Calculated properties

Task: estimate the PET-OMat-S+D3(BJ) (machine-learned potential) result for KBaAs (F-43m).
Answer: lowest optical phonon at the zone centre (negative if imaginary) 106.0 cm⁻¹, mean lattice thermal conductivity at 300 K 2.744 W/(m K) and mean lattice thermal conductivity at 300 K with a single isotope of each element 2.750 W/(m K)

Q: What does r2SCAN+SOC give for Mg2Hg3Se3Te2 (R3m) (+3% biaxial strain in the (0001) plane, other dimensions held)?
A: The computed band gap is 0.00 eV.

Task: estimate the r2SCAN-L result for ScInSe2 (No. 194) (+1% (0001) biaxial strain).
Answer: volume 25.9 Å³/atom

Q: What does r2SCAN+rVV10 give for MnPt5 (No. 65) (+2% (010) biaxial strain)?
A: The net moment is 0.86 μB/atom.

Q: What does r2SCAN+rVV10 give for CaBe2P2 (No. 164)?
A: The volume is 16.0 Å³/atom.

Q: What does WC give for SrTe3 (No. 127)?
A: The volume is 31.1 Å³/atom.

Q: What does PBEsol give for Be4CdS5 (No. 119)?
A: The hole mass (harmonic mean over directions) is 0.605 m_e, the shear modulus (Hill average) is 47.87 GPa, the Young's modulus (Hill average) is 121.7 GPa, the elastic constant C11 is 161.2 GPa and the elastic constant C12 is 32.23 GPa.

Task: estimate the r2SCAN result for InAl3P3Bi (P3m1) (at 4.5 GPa).
Answer: change in volume -5.660 %

Task: estimate the HSE06 result for CaNb2O6 (No. 12).
Answer: computed smallest direct gap 5.369 eV, hole mass (harmonic mean over directions) 1.379 m_e, shear modulus (Hill average) 52.67 GPa, Young's modulus (Hill average) 134.9 GPa, Poisson's ratio (Hill average) 0.280 and longitudinal speed of sound in a polycrystal 6.327 km/s

Q: What does EAM (force field) give for Au3Ag2 (No. 12) (at 4 GPa) (remark: without LO-TO splitting)?
A: The top optical phonon is 164 cm-1.

Q: What does PBEsol give for NiCuIn4 (No. 97)?
A: The volume is 18.5 Å³/atom.

Q: What does LDA give for MgIr2In (No. 225)?
A: The density of states within about 0.2 eV of the Fermi level is 0.293 states/eV per atom, the mean Fermi velocity is 8.785 10⁵ m/s, the shear modulus (Hill average) is 91.75 GPa, the Young's modulus (Hill average) is 238.6 GPa, the elastic constant C11 is 279.9 GPa and the elastic constant C12 is 158.3 GPa.

Task: estimate the PET-OMAD-S (machine-learned potential) result for RbAsTe2 (No. 160).
Answer: elastic constant C44 17.82 GPa, Poisson's ratio (Hill average) 0.284, longitudinal speed of sound in a polycrystal 3.041 km/s, transverse speed of sound in a polycrystal 1.669 km/s and elastic Debye temperature 172.6 K

Q: What does PET-OMat-S (machine-learned potential) give for HfZr3V4Ge4 (No. 107)?
A: The shear modulus (Hill average) is 45.32 GPa, the Young's modulus (Hill average) is 123.3 GPa, the highest zone-centre vibration of the computed cell is 293.1 cm⁻¹, the energy of mixing from HfVGe and ZrVGe in the P4/nmm structure is 0.418 meV/atom, the Poisson's ratio (Hill average) is 0.361 and the longitudinal speed of sound in a polycrystal is 5.183 km/s.

Q: What does DSH give for double perovskite Ba2ScTaO6 (No. 225)?
A: The computed band gap is 5.89 eV.
In the lab, Ba2ScTaO6 (Fm-3m) shows a band gap of 4.66 eV (powder, diffuse reflectance).

Q: What does PET-OMat-S (machine-learned potential) give for V3Zn (No. 123)?
A: The shear modulus (Hill average) is 50.45 GPa, the Young's modulus (Hill average) is 136.0 GPa, the elastic constant C11 is 228.9 GPa, the elastic constant C12 is 125.4 GPa, the elastic constant C13 is 116.4 GPa and the elastic constant C33 is 180.9 GPa.

Task: estimate the HSE06 result for Mg2ScGe (No. 123).
Answer: density of states within about 0.2 eV of the Fermi level 0.284 states/eV per atom, mean Fermi velocity 8.158 10⁵ m/s, shear modulus (Hill average) 52.00 GPa, Young's modulus (Hill average) 122.9 GPa, elastic constant C11 126.8 GPa and elastic constant C12 51.46 GPa

Task: estimate the r2SCAN result for CsRbNa2BrCl3 (No. 8).
Answer: mean electron mass 0.42 m_e

Task: estimate the PBEsol result for Cu7P (No. 225).
Answer: density of states within about 0.2 eV of the Fermi level 0.319 states/eV per atom

Task: estimate the PET-MAD-S 1.6+D3(BJ) (machine-learned potential) result for In3GaSb4 (No. 38).
Answer: bulk modulus 45 GPa

Q: What does PET-MAD-S 1.6 (machine-learned potential) give for Hf2MoN3 (No. 71) (remark: without LO-TO splitting)?
A: The top optical phonon is 516 cm-1.

Q: What does SG4 give for KTlI2 (No. 160) (+4.5% uniaxial strain parallel to [11-20])?
A: The energy relative to the unstrained cell is 2.403 meV/atom and the uniaxial stress, positive in tension is 0.402 GPa.

Task: estimate the LC-ωPBE result for ZnCdH2O2F2 (Pm).
Answer: computed band gap 9.73 eV

Q: What does MACE-MPA-0 (machine-learned potential) give for VCo3Ga4 (No. 123) (remark: without LO-TO splitting)?
A: The top optical phonon is 233 cm-1.